Calculated properties

NCl5 (space group R3m) / r2SCAN+D4 / formation energy from the elements 0.20 eV per atom
KAsF6 (space group P63mc) / DFT (PBE) / formation energy from the elements -2.39 eV per atom
Fe6NiSn (space group R-3m) / r2SCAN meta-GGA / crystal density 8.32 g/cc / signed distance to the hull of all other phases (positive above) 107 meV atom⁻¹ / cohesive energy per atom 4.44 eV per atom / N(EF) 0.63 per eV per atom
cubic perovskite CsEuCl3 / DFT (PBE) / net spin moment 1.40 μ_B/atom
KSnSb (space group P63mc) / HSE06 hybrid DFT / computed band gap 0.69 eV [measured: band gap = 0.54 eV (powder, diffuse reflectance)]
Ra2TiTcO6 (space group Amm2) / r2SCAN meta-GGA / cell volume per atom 13.6 Å³ per atom
K4ZnSb2 (space group R-3m) / DFT (PBE) / net spin moment 0.00 μ_B/atom
BaV2N4 (space group I-4) / r2SCAN meta-GGA / net spin moment 0.00 μ_B/atom
GeO2 (space group I2_13) / DFT (PBE) / cell volume per atom 21.9 Å³ per atom [measured: GeO2 (P42/mnm): volume = 9.23 Å³/atom (diffraction)]
demicheleite-(I) (BiSI) / HSE06 hybrid DFT / computed band gap 2.37 eV [measured: band gap = 1.5 eV (powder, room-temperature diffuse reflectance)]
GeC4F3 (space group P1) / r2SCAN+rVV10 / formation energy from the elements -1.18 eV per atom
ScSn2NbO6 (space group R3m) / r2SCAN+rVV10 / formation energy from the elements -2.51 eV per atom
KTaS3 (space group Cc) / r2SCANh / computed min. direct gap 2.00 eV / crystal density 3.88 g/cc
LiFe2O2(BO3) (space group P2/m) / r2SCAN+U / crystal density 4.12 g/cc / signed distance to the hull of all other phases (positive above) 41 meV atom⁻¹
CsCl2 (space group I4/mmm) / G0W0@r2SCAN / computed smallest vertical QP gap minus fundamental QP gap (G₀W₀ without e–h interaction) 0.00 eV
(AsCl4)(AsF6) (space group P4/n) / r2SCAN+D4 / net spin moment 0.00 μ_B/atom
Li11Sr2O3N3 (space group P-6m2) / r2SCAN meta-GGA / cell volume per atom 10.3 Å³ per atom
NiGaF6 (space group R-3) / r2SCAN+U / crystal density 4.42 g/cc / signed distance to the hull of all other phases (positive above) 31 meV atom⁻¹
NaFeAs (space group P4/nmm), transition: Néel / r2SCAN linear response / paramagnetic Curie temperature θp from linear-response theory -681 K / magnon bandwidth from linear-response theory 278 meV / spin-wave velocity vsw from linear-response theory 82.7 km s⁻¹
OsReBr6 (space group P-31m) / r2SCAN meta-GGA / formation energy from the elements -0.24 eV per atom
La2TeI2 (space group R-3m) / optB86b-vdW / crystal density 5.75 g/cc / signed distance to the hull of all other phases (positive above) 2 meV atom⁻¹ / N(EF) 0.55 per eV per atom
In2Al3SbAs4 (space group C2) / r2SCAN+rVV10 / net spin moment 0.00 μ_B/atom
TiCoIrPd (space group Pmmm) / r2SCAN meta-GGA / crystal density 12.22 g/cc / signed distance to the hull of all other phases (positive above) 66 meV atom⁻¹ / cohesive energy per atom 5.69 eV per atom / N(EF) 0.40 per eV per atom
monoclinic CuF2 / DFT (PBEsol) / net spin moment 0.00 μ_B/atom